Task: estimate the TM result for trigonal ZrTi2Pt3Si3 [P3m1, #156].
Answer: CBM effective mass 0.52 m₀

Q: What does PET-OMat-S (machine-learned potential) give for a neutral interstitial lithium atom in trigonal MgCd2Te3 [P3m1, #156] (36-atom cell, from the pure elements)?
A: The E_form is -0.47 eV.

Q: What does PBEsol give for monoclinic InAlPSb [Cc, #9]?
A: The formation energy per atom is -0.22 eV/atom.

Task: estimate the PBEsol result for a D4 AgSbTe2(110) slab (6.0 Å film).
Answer: electron affinity (EA) 4.00 eV

Task: estimate the HSE06+D3 result for a nanosheet of monoclinic TiSnSe4 [P2/c, #13] (1 layer).
Answer: energy of cleavage 0.24 J/m^2

Q: What does PBEsol give for a (11-20) film of Ta2Nb2C3 (about 8 Å thick (on the ordered crystal's own axes), with Ti for the outermost Ta)?
A: The work function Φ is 3.48 eV.

Q: What does PBEsol give for a ruthenium substitutional on iridium in tetragonal UIr2Ge2 [I4/mmm, #139] (1 in 10) (remark: not the ground state)?
A: The lattice constant a is 4.077 Å, the cell length c is 10.27 Å, the average distance from the dopant site to its 4 nearest neighbors is 2.416 Å and the lattice volume change on a per-atom basis is 0.002 %.

Q: What does LDA give for a rhombohedral Rb2CdSnCl6(10-10) slab [R-3, #148] (6.6 Å film)?
A: The valence band maximum below the vacuum level is 5.96 eV.

Q: What does MACE-MPA-0 (machine-learned potential) give for a sheet of Sn2Te3 [Pnma] (1 layer) (remark: doubtful: it includes the strain energy of another functional's geometry)?
A: The formation energy per atom is -0.15 eV/atom.

Task: estimate the SevenNet-l3i5 (machine-learned potential) result for a neutral vacancy on the nitrogen sublattice in rhombohedral Li4ZnN2 [R-3m, #166] (28-atom cell, from the pure elements).
Answer: E_form 1.67 eV

Task: estimate the HSE06 result for orthorhombic InGa3AsPSb2 [I212121, #24].
Answer: density 5.279 g/cm³, mean nearest-neighbour (NN) spacing 2.533 Å, lattice constant a 5.958 Å, length of lattice vector b 5.958 Å, cell length c 23.87 Å and mean bond length at the P site for 4-fold coordination 2.501 Å

Q: What does HSEsol give for a thin (10-10)-oriented layer of RuB (about 12 Å thick, with P for the outermost B)?
A: The DOS near E_F (about ±0.2 eV) is 0.239 states/eV per atom.

Task: estimate the HSE06 result for a tetragonal TiTaMoAl(110) slab [P4mm, #99] (9.2 Å film).
Answer: DOS near E_F (about ±0.2 eV) 0.540 states/eV per atom

Task: estimate the PBEsol result for a gallium substitutional on indium (site 2 of 4) in tetragonal In7P5As2 [I-4m2, #119] (1 in 14).
Answer: calculated max. energy gap near E_F 0.291 eV and calculated gap between the highest occupied and lowest unoccupied levels 0.291 eV

Task: estimate the optPBE-vdW result for a sheet of MnV2S6 [C2/m] (2 layers) (remark: doubtful).
Answer: DOS near E_F (about ±0.2 eV) 0.391 states/eV per atom, spin polarization near the Fermi level -44.87 % and largest local spin magnetic moment μ_spin 1.872 μB

Task: estimate the HSE06 result for a neutral Sb-on-Pd antisite (site 2 of 3) in Sr3Pd4Sb4 [Pmmm] (33-atom cell, from the pure elements) (remark: doubtful: it includes the strain energy of another functional's geometry).
Answer: E_form 2.02 eV

Task: estimate the HSE06 result for a nickel substitutional on gold in tetragonal Nb2Ru2Au [P4/mbm, #127] (1 in 6).
Answer: DOS near E_F (about ±0.4 eV) 0.434 states/eV per atom

Q: What does LDA give for the (010) surface of In4AlAs3Sb2 [Cm] (8.7 Å film) (remark: doubtful: it includes the strain energy of another functional's geometry)?
A: The specific surface energy is 0.62 J/m^2.

Q: What does MACE-MPA-0 (machine-learned potential) give for an antimony substitutional on bismuth in tetragonal Pd9CuBi2 [P4/mmm, #123] (1 in 4)?
A: The substitutional energy is -0.54 eV.

Q: What does r2SCAN+D3(BJ) give for an arsenic substitutional on selenium in monoclinic NbSeI3 [C2/c, #15] (1 in 8)?
A: The lattice constant a is 7.195 Å, the length of lattice vector b is 14.00 Å, the cell length c is 13.76 Å, the average distance from the dopant site to its 3 nearest neighbors is 2.533 Å and the lattice volume change on a per-atom basis is 0.600 %.

Task: estimate the r2SCAN+D3(BJ) result for trigonal SbTeCl [P3m1, #156].
Answer: average volume per atom 31.2 Å³/atom

Q: What does HSE06 give for rhombohedral Ag3TeSe3F [R3m, #160]?
A: The calculated bandgap energy is 1.60 eV.

Q: What does r2SCAN+SOC give for Ba4Sr3Ca2 [C2/m]?
A: The DOS near E_F (about ±0.2 eV) is 1.413 states/eV per atom.

Q: What does GAM give for a neutral vacancy on the tellurium sublattice (8-fold site) in monoclinic Ni6AlTe2 [Cm, #8] (36-atom cell)?
A: The DOS near E_F (about ±0.4 eV) is 0.909 states/eV per atom.

Q: What does HSE06 give for the (110) surface of Zr4CN [I41md] (5.4 Å film)?
A: The calculated bandgap energy is 0.00 eV.

Q: What does PBEsol give for GdScO3 [Pnma]?
A: The isotropic shear modulus μ (Hill approximation) is 84.92 GPa, the VRH Young's modulus is 219.3 GPa, the largest local spin magnetic moment μ_spin is 6.850 μB, the Voigt-Reuss-Hill Poisson ratio ν_VRH is 0.291, the aggregate compressional wave velocity V_P is 6.531 km s⁻¹ and the isotropic aggregate V_S is 3.545 km s⁻¹.
In the lab, it shows a longitudinal speed of sound of 6.57 km/s (averaged as for a polycrystal, from the elastic constants) and a transverse speed of sound of 3.55 km/s (averaged as for a polycrystal, from the elastic constants).

Task: estimate the PBEsol result for a neutral vacancy on the scandium sublattice in tetragonal ScPt5Pd2 [I4/mmm, #139] (32-atom cell, from the pure elements) (remark: doubtful: it relaxed to a cell whose proportions differ from the given one's by over 8%).
Answer: E_form 5.22 eV

Q: What does r2SCAN+rVV10 give for Ga substituting for Cd (next to 1 Se and 5 Te) in Cd2SeTe [P4/nmm] (25% Ga)?
A: The lattice constant a is 4.093 Å, the cell length c is 11.85 Å, the average distance from the dopant site to its 6 nearest neighbors is 2.946 Å and the lattice volume change on a per-atom basis is -2.145 %.

Q: What does r2SCAN give for a neutral vacancy on the barium sublattice (site 2 of 2) in trigonal Ba3Hf2MoO9 [P-3m1, #164] (30-atom cell)?
A: The avg. 1NN radial relaxation around the defect (+ outward, − inward) is 0.029 Å and the maximum atomic displacement in the host lattice is 0.116 Å.

Q: What does r2SCAN+SOC give for As substituting for P in Ba2ScP2 [C2/c] (1 in 12)?
A: The DOS near E_F (about ±0.4 eV) is 0.597 states/eV per atom.

Task: estimate the PET-OMat-S (machine-learned potential) result for a neutral vacancy on the selenium sublattice (next to 3 Li, 2 Mn and 1 Sc) in monoclinic Li2ScMnSe4 [P2/m, #10] (32-atom cell, from the pure elements).
Answer: E_form 1.09 eV

Task: estimate the DD-r2SCANH result for monoclinic Ag2In2SiSe6 [Cc, #9].
Answer: calculated max. energy gap near E_F 1.842 eV and calculated gap between the highest occupied and lowest unoccupied levels 1.842 eV
When it is measured, the band gap is 1.76 eV (100 K, optical absorption edge).